{"compound": "monoclinic MoPt5", "space_group": "Cm, #8", "method": "LDA", "volume [Å^3/atom]": 14.7}
{"compound": "ZrNbRu2Si2", "space_group": "Pm", "system": "at 8 GPa", "method": "PBEsol", "volume [Å^3/atom]": 14.5}
{"compound": "orthorhombic CrTi2HfN4", "space_group": "Pmmm, #47", "system": "-1% (001) biaxial strain", "method": "MACE-MPA-0 (machine-learned potential)", "volume [Å^3/atom]": 9.7}
{"compound": "monoclinic PbGeO2", "space_group": "Cm, #8", "system": "pressure: 8 GPa", "method": "rev-vdW-DF2", "volume [Å^3/atom]": 14.8}
{"compound": "rhombohedral ordered In0.5Ga0.25Al0.25N", "space_group": "R3m, #160", "method": "LDA", "volume [Å^3/atom]": 12.9}
{"compound": "Mg2STe", "space_group": "P3m1", "method": "PBEsol", "volume [Å^3/atom]": 27.5}
{"compound": "orthorhombic PbHfS3", "space_group": "Pnma, #62", "system": "uniaxially strained by -1.5% along [010]", "method": "PBE", "volume [Å^3/atom]": 24.8, "measured": "unstrained PbHfS3 (Pnma): volume = 23.40 Å³/atom (diffraction)"}
{"compound": "HfTaAlC", "space_group": "P-3m1", "system": "-1.2% uniaxial strain along [0001]", "method": "PET-MAD-S 1.6 (machine-learned potential)", "volume [Å^3/atom]": 15.2}
{"compound": "tetragonal Ba2SnTiO6", "space_group": "P4/mmm, #123", "system": "-1% (110) biaxial strain", "method": "rigid-ion Morse (force field)", "volume [Å^3/atom]": 13.3}
{"compound": "cubic aluminum nitride", "space_group": "F-43m, #216", "system": "pressure: 3 GPa", "method": "MEAM (force field)", "volume [Å^3/atom]": 10.3, "measured": "AlN (P63mc) at ambient pressure: volume = 10.43 Å³/atom (diffraction)"}
{"compound": "Ga5P2As2Sb", "space_group": "I-4m2", "method": "MACE-MPA-0 (machine-learned potential)", "volume [Å^3/atom]": 23.6}
{"compound": "orthorhombic Co4Ni3Cu", "space_group": "Pmmm, #47", "system": "pressure: 2 GPa", "method": "EAM (force field)", "volume [Å^3/atom]": 11.0}
{"compound": "tetragonal titanium(IV) sulfide", "space_group": "I-42d, #122", "system": "pressure: 1.5 GPa", "method": "PET-OMat-S+D3(BJ) (machine-learned potential)", "volume [Å^3/atom]": 22.1, "measured": "TiS2 (C2/m) at ambient pressure: volume = 39.12 Å³/atom (diffraction)"}
{"compound": "hexagonal Ba3ZrRu2O9", "space_group": "P63/mmc, #194", "system": "-1.2% (0001) biaxial strain", "method": "PBEsol", "volume [Å^3/atom]": 13.4, "measured": "unstrained Ba3ZrRu2O9 (P63/mmc): volume = 13.76 Å³/atom (diffraction)"}
{"compound": "trigonal ZrSiC2", "space_group": "P3m1, #156", "method": "PET-OMat-S (machine-learned potential)", "volume [Å^3/atom]": 13.5}
{"compound": "monoclinic Ga6N5P", "space_group": "Cm, #8", "system": "+4.5% (001) biaxial strain", "method": "PBEsol", "volume [Å^3/atom]": 13.3}
{"compound": "tetragonal CaFe9Si2", "space_group": "I41/amd, #141", "method": "PBE", "volume [Å^3/atom]": 13.0}
{"compound": "trigonal TiSSe", "space_group": "P3m1, #156", "method": "r²SCAN+rVV10", "volume [Å^3/atom]": 20.7}
{"compound": "monoclinic ordered Hf0.5Zr0.5O2", "space_group": "Pc, #7", "system": "-1.6% (001) biaxial strain", "method": "PBEsol", "volume [Å^3/atom]": 10.9}
{"compound": "hexagonal KLiCoF4", "space_group": "P63, #173", "method": "PBE+U", "volume [Å^3/atom]": 17.4}
{"compound": "hexagonal TiCu", "space_group": "P-6m2, #187", "method": "PBE", "volume [Å^3/atom]": 14.4, "measured": "TiCu (P4/mmm): volume = 14.08 Å³/atom (diffraction)"}
{"compound": "monoclinic ordered MoS1.25Se0.75", "space_group": "Cm, #8", "system": "-2.4% (100) biaxial strain", "method": "vdW-DF2", "volume [Å^3/atom]": 20.8}
{"compound": "monoclinic ordered In0.5Ga0.5As0.25P0.25Sb0.5", "space_group": "Pm, #6", "method": "rSCAN", "volume [Å^3/atom]": 27.9}
{"compound": "orthorhombic CaCoOS", "space_group": "Pmmm, #47", "method": "MACE-MPA-0 (machine-learned potential)", "remark": "doubtful: it relaxed to a cell whose proportions differ from the given one's by over 8%", "volume [Å^3/atom]": 17.1}
{"compound": "51R-silicon carbide", "space_group": "R3m, #160", "method": "PET-OMAD-S (machine-learned potential)", "volume [Å^3/atom]": 10.3, "measured": "volume = 10.34 Å³/atom (51-layer polytype, diffraction)"}
{"compound": "rutile HfO2", "space_group": "P42/mnm", "method": "PBEsol", "volume [Å^3/atom]": 12.3, "measured": "HfO2 (P21/c): volume = 11.53 Å³/atom (diffraction)"}
{"compound": "orthorhombic lead zirconium oxide", "space_group": "Amm2, #38", "method": "rev-vdW-DF2", "volume [Å^3/atom]": 14.7, "measured": "volume = 14.36 Å³/atom (diffraction)"}
{"compound": "rhombohedral ordered Ge0.75Si0.25", "space_group": "R3m, #160", "method": "PET-MAD-S 1.6 (machine-learned potential)", "volume [Å^3/atom]": 22.1}
{"compound": "orthorhombic ordered Sn0.25Si0.75C", "space_group": "Amm2, #38", "system": "uniaxially strained by +1.5% along [001]", "method": "PET-OMat-S (machine-learned potential)", "volume [Å^3/atom]": 12.0}
{"compound": "C15 MgZn2", "space_group": "Fd-3m", "system": "started as R32", "method": "PET-OMAD-S (machine-learned potential)", "volume [Å^3/atom]": 15.9, "measured": "MgZn2 (P63/mmc): volume = 16.23 Å³/atom (diffraction)"}
{"compound": "trigonal lanthanum lutetium oxide", "space_group": "P-3m1, #164", "method": "MACE-MPA-0+D3(BJ) (machine-learned potential)", "volume [Å^3/atom]": 14.2}
{"compound": "monoclinic ordered Ge0.5Si0.5O2", "space_group": "P21/c, #14", "method": "PBEsol", "volume [Å^3/atom]": 8.0}